Task: estimate the DFT-r2SCAN result for an interstitial O atom in ThUCu4Si4 (P4/mmm).
Answer: relaxation volume of one O interstitial 9.9 Å3 and Δμ_tot of the cell upon incorporation of a single O atom 21.53 Bohr magnetons

Q: What does r²SCAN, against HSE06's band edges give for an interstitial S atom in Y3BiO6 (R-3)?
A: The acceptor level above the VBM is 1.30 eV and the energy separation between the deepest defect level and the nearest band edge is 1.30 eV.

Task: estimate the band alignment in G0W0 (on r²SCAN's bands) result for the (10-14) surface of TlSmS2 (R-3m) (against: water) (remark: 4f levels left out).
Answer: E_vac − E_VBM at the G0W0 level 5.13 eV, electron affinity χ at the G_0W_0 level 2.39 eV, CBM energy above the H⁺/H₂ redox level at pH 7 (G₀W₀) 1.64 eV, O₂/H₂O redox energy at pH 7 relative to the G0W0 quasiparticle VBM -0.12 eV and minimum band-edge margin for straddling the water redox potentials at neutral pH at the G₀W₀ level -0.12 eV

Task: estimate the DFT-r2SCAN result for h-TbMnO3.
Answer: G-modulus 76 GPa and Young's modulus of elasticity 199 GPa

Q: What does DFT-PBEsol give for Zr3Si2 (P4/mbm)?
A: The G-modulus is 94 GPa and the Young's modulus of elasticity is 230 GPa.

Task: estimate the DFT-r2SCAN result for TiTaO4 (I4_1md).
Answer: net spin moment 0.0 μ_B/atom

Experimentally, LiZnN (F-43m) has a formation enthalpy of -137 kJ/mol (powder, high-temperature oxide melt drop solution calorimetry).
Q: What does DFT-r2SCAN give for LiZnN (F-43m)?
A: The formation energy from the elements is -0.4 eV atom⁻¹.

Task: estimate the DFT-r2SCAN result for GdCoAl5 (P4/mmm).
Answer: net spin moment 0.0 μ_B/atom

Task: estimate the DFT-r2SCAN result for interstitial S in LaMgGeSi (I41/amd).
Answer: interstitial sulfur binding energy 2.19 eV, relaxation volume of one S interstitial 17.8 Å3 and Δμ_tot of the cell upon incorporation of a single S atom 0.00 Bohr magnetons

Q: What does G0W0 from HSE06 give for BeZnGe2As4 (I-42m) (start: HSE06)?
A: The smallest direct quasiparticle gap from G0W0 on top of HSE06 is 0.98 eV and the minimum direct gap minus fundamental gap (G0W0 on HSE06) is 0.24 eV.

Q: What does DFT-r2SCAN give for ThCd3 (P63/mmc)?
A: The crystal density is 9.51 g/cc, the E_compound − E_competing phases is 3 meV per atom, the cohesive energy per atom is 2.47 eV atom⁻¹ and the total DOS at the Fermi energy is 0.46 per eV per atom.

Task: estimate the DFT-HSE06 result for Cd2GaPN4 (I-4).
Answer: calculated E_g (direct) 3.23 eV, crystal density 6.50 g/cc and E_compound − E_competing phases 64 meV per atom